[DFT (LDA)] BaCsCO3F (#187): calculated lowest direct band-gap energy E_dir = 3.878 eV
[DFT-HSE06] HgZn2AsI3 (#6), +2.4% biaxial strain in the (010) plane, other dimensions held: calculated lowest direct band-gap energy E_dir = 1.599 eV, strain energy = 3.938 meV per atom, mean in-plane normal stress in the tension-positive convention = 0.677 GPa
[DFT (LDA)] Cd2MgTe3 (#36): calculated lowest direct band-gap energy E_dir = 1.035 eV
[DFT-HSE06] ScCsGeBr6 (#149): calculated lowest direct band-gap energy E_dir = 3.893 eV
[DFT (LDA)] ordered Cs0.5Rb0.5Te (#26), -2% biaxial strain in the (001) plane: calculated lowest direct band-gap energy E_dir = 0.944 eV
[DD-r²SCANH] MgAgKSeS (#2): calculated lowest direct band-gap energy E_dir = 3.865 eV
[SCAN+rVV10] C2ClNO (#2), at 3 GPa: calculated lowest direct band-gap energy E_dir = 3.158 eV
[WC] ordered In0.8Al0.2P (#119): calculated lowest direct band-gap energy E_dir = 0.857 eV; vs measured: In0.8Al0.2P (P63mc): band gap = 1.8 eV (nanostructure, 300 K, broad cathodoluminescence peak assigned to the shell)
[TPSSh] InCuSTe (#24): calculated lowest direct band-gap energy E_dir = 0.539 eV
[RS-DDH] Cs2AuBr (R3m): calculated lowest direct band-gap energy E_dir = 4.731 eV
[rVV10] ZrAg2Cl6 (#148): calculated lowest direct band-gap energy E_dir = 2.667 eV
[DFT-PBEsol] KRbLaAsSe4 (P2/m): calculated lowest direct band-gap energy E_dir = 1.415 eV
[DFT-PBEsol] ZnSn2Cd2Se5 (#160) (remark: doubtful: the gap is so narrow that the bands may be crossed or inverted): calculated lowest direct band-gap energy E_dir = 0.722 eV
[DFT-PBEsol] GaInLi2Te4 (#121): calculated lowest direct band-gap energy E_dir = 0.798 eV
[DFT-HSE06] Mg5SSeTe3 (#160), -0.8% uniaxial strain along [0001]: calculated lowest direct band-gap energy E_dir = 2.564 eV
[DFT-r2SCAN] Nb2Ca4O9 (#176): calculated lowest direct band-gap energy E_dir = 4.635 eV